DFT (PBEsol) run on tetragonal CoSn₂ (cobalt distannide) (space group I4/mcm, no. 140), +1.5% isotropic strain within the (001) plane (remark: without LO-TO splitting) finished: highest-frequency Γ mode without LO–TO splitting = 225 cm⁻¹
DFT-LDA run on hexagonal BaS (barium sulfide) (space group P6₃/mmc, no. 194), initially wurtzite (remark: without LO-TO splitting) finished: highest-frequency Γ mode without LO–TO splitting = 192 cm⁻¹; vs experiment: BaS (Fm-3m): highest zone-centre phonon 150 cm⁻¹ (infrared reflection TO mode)
DFT (PBEsol) run on In2Al2AsSb3 (space group Pmm2), -1.6% biaxial strain in the (100) plane (remark: without LO-TO splitting) finished: highest-frequency Γ mode without LO–TO splitting = 327 cm⁻¹
MACE-MPA-0 (machine-learned potential) run on trigonal Cd₄S₂SeTe (space group P3m1, no. 156) (remark: without LO-TO splitting) finished: highest-frequency Γ mode without LO–TO splitting = 258 cm⁻¹
PET-OMAD-S (machine-learned potential) run on trigonal AlBN₂ (space group P3m1, no. 156), under biaxial strain of -3% in the (0001) plane, other dimensions fixed (remark: without LO-TO splitting) finished: highest-frequency Γ mode without LO–TO splitting = 1189 cm⁻¹
DFT (PBE) run on rock salt yttrium antimonide (space group Fm3̄m, no. 225) (remark: without LO-TO splitting) finished: highest-frequency Γ mode without LO–TO splitting = 159 cm⁻¹
Stillinger-Weber (force field) run on WMoS₄, ultrathin sheet, +2% equibiaxial in-plane strain (remark: without LO-TO splitting) finished: highest-frequency Γ mode without LO–TO splitting = 498 cm⁻¹
DFT (PBE) run on orthorhombic In₂NAs (space group Pmn2₁, no. 31), +2.4% isotropic strain within the (001) plane (remark: without LO-TO splitting) finished: highest-frequency Γ mode without LO–TO splitting = 451 cm⁻¹
DFT (PBE) run on trigonal RhPt₂ (space group P3̄m1, no. 164) (remark: without LO-TO splitting) finished: highest-frequency Γ mode without LO–TO splitting = 197 cm⁻¹
DFT (PBE) run on trigonal GaAl₂As₃ (space group P3m1, no. 156) (remark: without LO-TO splitting) finished: highest-frequency Γ mode without LO–TO splitting = 360 cm⁻¹
PBE+D3(BJ) run on hexagonal sodium antimonide (space group P6₃/mmc, no. 194), +0.75% isotropic strain within the (0001) plane (remark: without LO-TO splitting) finished: highest-frequency Γ mode without LO–TO splitting = 210 cm⁻¹
PET-OMAD-S (machine-learned potential) run on hexagonal TiSiC₂ (space group P6₃mc, no. 186), +2% isotropic strain within the (0001) plane (remark: without LO-TO splitting) finished: highest-frequency Γ mode without LO–TO splitting = 768 cm⁻¹
DFT (PBE) run on RhNi2Al3 (space group P-3m1) (remark: without LO-TO splitting) finished: highest-frequency Γ mode without LO–TO splitting = 338 cm⁻¹
DFT-LDA run on Hg5S3Se2 (space group R3m) (remark: without LO-TO splitting) finished: highest-frequency Γ mode without LO–TO splitting = 281 cm⁻¹
PET-OMat-S (machine-learned potential) run on Ti3MoCo8 (space group R3m) (remark: without LO-TO splitting) finished: highest-frequency Γ mode without LO–TO splitting = 371 cm⁻¹
PET-OMat-S (machine-learned potential) run on NbP (space group I41md), +2.25% biaxial strain in the (001) plane, other dimensions held (remark: without LO-TO splitting) finished: highest-frequency Γ mode without LO–TO splitting = 345 cm⁻¹; vs experiment: unstrained NbP (non-centrosymmetric body-centred tetragonal (NbAs type), I41md): highest zone-centre phonon 389.2 cm⁻¹ (single crystal, 300 K, polarized micro-Raman)
PET-OMat-S (machine-learned potential) run on Sb₂Te₃ (antimony telluride), ultrathin sheet, +2% equibiaxial in-plane strain (remark: without LO-TO splitting) finished: highest-frequency Γ mode without LO–TO splitting = 159 cm⁻¹
r2SCAN+rVV10 run on 1T-HfS2 (space group P-3m1) (remark: without LO-TO splitting) finished: highest-frequency Γ mode without LO–TO splitting = 337 cm⁻¹; vs experiment: highest zone-centre phonon 337.4 cm⁻¹ (1T, single crystal, 300 K, Raman scattering)
DFT (PBE) run on cubic IrIn (space group Pm3̄m, no. 221), +1% isotropic strain within the (001) plane (remark: without LO-TO splitting) finished: highest-frequency Γ mode without LO–TO splitting = 154 cm⁻¹
Stillinger-Weber (force field) run on MoSSe, ultrathin sheet, +1.2% equibiaxial in-plane strain (remark: without LO-TO splitting) finished: highest-frequency Γ mode without LO–TO splitting = 488 cm⁻¹
DFT (PBEsol) run on calcite-type sodium nitrate (remark: without LO-TO splitting) finished: highest-frequency Γ mode without LO–TO splitting = 1412 cm⁻¹; vs experiment: NaNO3 (R-3c): highest zone-centre phonon 1384 cm⁻¹ (powder, film, micro-Raman)
DFT (r2SCAN) run on InAlAsSb (space group R3m) (remark: without LO-TO splitting) finished: highest-frequency Γ mode without LO–TO splitting = 350 cm⁻¹
DFT (PBE) run on B2 FeCo (space group Pm-3m) (remark: without LO-TO splitting) finished: highest-frequency Γ mode without LO–TO splitting = 240 cm⁻¹
GFN1-xTB (tight binding) run on monoclinic Ga₄Al₂As₅Sb (space group Pm, no. 6) (remark: without LO-TO splitting) finished: highest-frequency Γ mode without LO–TO splitting = 352 cm⁻¹